Compound & Space group & Method & Result & expt. \\
\hline
AlGaSb$_{2}$ & P3m1, trigonal & r2SCAN & computed smallest valence-to-conduction band separation at the same k-point 0.51 eV & - \\
NiC$_{2}$N$_{2}$ & Fmm2, orthorhombic & HSE06 & computed smallest valence-to-conduction band separation at the same k-point 4.46 eV & NiC2N2 (I41/amd): band gap = 2.0 eV (powder, diffuse reflectance edge) \\
K$_{3}$B$_{6}$O$_{10}$Cl (KBOC) & R3m, rhombohedral & HSE06 & computed smallest valence-to-conduction band separation at the same k-point 6.93 eV & - \\
Cd$_{2}$PI & Pna2$_{1}$, orthorhombic & HSE06 & computed smallest valence-to-conduction band separation at the same k-point 2.05 eV & - \\
Ge5Sb2Se8 & Cm & HSE06 & computed smallest valence-to-conduction band separation at the same k-point 0.52 eV & - \\
PbZrO3 & Pbam & r2SCAN & computed smallest valence-to-conduction band separation at the same k-point 3.26 eV & - \\
cubic gallium antimonide & - & HSE06 & computed smallest valence-to-conduction band separation at the same k-point 0.87 eV & band gap = 0.72 eV (sphalerite, at Γ) \\
PS & C2/m, monoclinic & HSE06+D3 & computed smallest valence-to-conduction band separation at the same k-point 1.89 eV; crystallographic density D$_{x}$ 2.50 g/cm³; ΔE vs. competing phases 76 meV/atom & PS (phase not stated): density = 2.22 g/cm³ (298 K) \\
post-aragonite strontium carbonate & - & HSE06 & computed smallest valence-to-conduction band separation at the same k-point 6.75 eV & - \\
CuBe2BS4 & Pna21 & HSE06 & computed smallest valence-to-conduction band separation at the same k-point 3.28 eV; crystallographic density D$_{x}$ 3.19 g/cm³; ΔE vs. competing phases 36 meV/atom & - \\
Te$_{2}$ICl & C2/m, monoclinic & HSE06+D3 & computed smallest valence-to-conduction band separation at the same k-point 1.40 eV; crystallographic density D$_{x}$ 5.52 g/cm³ & - \\
P$_{8}$O$_{19}$ & Pm, monoclinic & HSE06 & computed smallest valence-to-conduction band separation at the same k-point 7.00 eV & - \\
GaInMgTe$_{4}$ & I$\bar{4}$, tetragonal & HSE06 & computed smallest valence-to-conduction band separation at the same k-point 1.46 eV & - \\
La2Si4CN6 & Pnma & HSE06 & computed smallest valence-to-conduction band separation at the same k-point 3.37 eV & - \\
Hg$_{2}$NaO$_{2}$I & P6$_{2}$22, hexagonal & HSE06 & computed smallest valence-to-conduction band separation at the same k-point 2.75 eV & - \\
Sr$_{3}$GeO & Pnma, orthorhombic & HSE06 & computed smallest valence-to-conduction band separation at the same k-point 0.78 eV & - \\